Y2InN3 [I4/mmm, tetragonal], substitutional cadmium on the indium site, 1 in 5; DFT (PBEsol); energy of substitution: 1.32 eV
MnP-type NiSi [Pnma, orthorhombic], (0 0 1) slab, 13.8 Å film; DFT-LDA; workfunction: 4.66 eV; vs measured: NiSi (Pnma): work function = 4.84 eV (approximate value)
Te11Se [P1, triclinic], neutral antisite selenium on the tellurium sublattice (site 1 of 6), 36-atom cell; DFT (PBEsol); calculated widest DOS gap near the Fermi level EF: 0.458 eV; calculated energy gap between occupied and unoccupied states: 0.458 eV
2H-WTe2 [P6_3/mmc, hexagonal], nanosheet, 3 layers; r²SCAN+rVV10; ionization potential: 4.81 eV
InGaAl2O6 [R3], Si substituting for Ga, 1 in 4; DFT (PBE); a-axis lattice constant: 5.069 angstrom; lattice parameter c: 13.63 angstrom; mean dopant–neighbour distance over the 6 closest atoms: 1.838 angstrom; relative change in volume per atom: -0.171 %
Ti4CN [I-4m2], (100) surface, 8.3 Å film; DFT-LDA; surface energy: 2.23 J/m2
Nb6O3SiC2 [C2]; DFT (PBEsol); ΔHf: -0.97 eV/atom
orthorhombic Cu2GeSe3; DFT (PBE); atomic volume: 22.4 Å³ per atom; vs measured: Cu2GeSe3 (Cc): volume = 21.48 Å³/atom (293 K, diffraction)